First-principles data

[r²SCAN] Mn4AlSb4 (space group #87): heat of formation = -0.1 eV per atom
[r²SCAN] Mg21Ta10N30 (space group #2), H interstitial (remark: may include the filling of a band): E_bind (single H interstitial) = 0.71 eV
[HSE] ordered Zr0.5Ti0.5Se2 (space group #10): calculated direct band gap = 0.65 eV
[RPBE] LiNiSn (space group #194), (11-20) slab: ΔE_H (RPBE) = -0.34 eV
[HSE] Bi4Ti3O12 (space group #220): calculated direct band gap = 5.16 eV
[r2SCAN+rVV10] LiCu2SbS4 (space group #82), (114) slab (remark: may be polar): surface energy = 0.6 J/m²
[BEEF-vdW, on RPBE's structures] CmN (space group #225), (100) slab, slab: large: H adsorption energy (BEEF-vdW) = 0.04 eV
[r²SCAN] Zr4InC2 (space group P63/mmc): heat of formation = -0.8 eV per atom
[r²SCAN] AgMoO3 (space group #167), neutral vacancy on the O sublattice, O-rich: formation energy E_f = 4.3 eV
[HSE] KCu5S3 (space group Cmcm): calculated direct band gap = 1.72 eV
[r²SCAN] Li2Sc3Zr5N9 (space group #6), (100) slab: surface energy = 1.3 J/m²
[r²SCAN] cubic perovskite NaTaO3: cell volume per atom = 12 Å³ per atom [observed: volume 12.15 Å³/atom (diffraction)]